DFT results

formula & symmetry & case & method & result & experiment \\
\hline
YPaO$_{4}$ & I4$_{1}$/amd & - & r²SCAN & volume 12.9 Å³/atom & - \\
ordered Sn$_{0.25}$Ge$_{0.375}$Si$_{0.375}$ & Cm & +2.4% uniaxial deformation along [100] & GGA-PBE & calculated band gap 0.00 eV & - \\
wurtzite-derived ZnSiN$_{2}$ & - & +1% (001) biaxial strain & PBE+D3(BJ)+U & electron effective mass 0.34 m_e & - \\
YAlO$_{3}$ & Imma & - & SevenNet-0+D3(BJ) (machine-learned potential) & volume 10.2 Å³/atom & YAlO3 (P63/mmc): volume 12.34 Å³/atom (diffraction) \\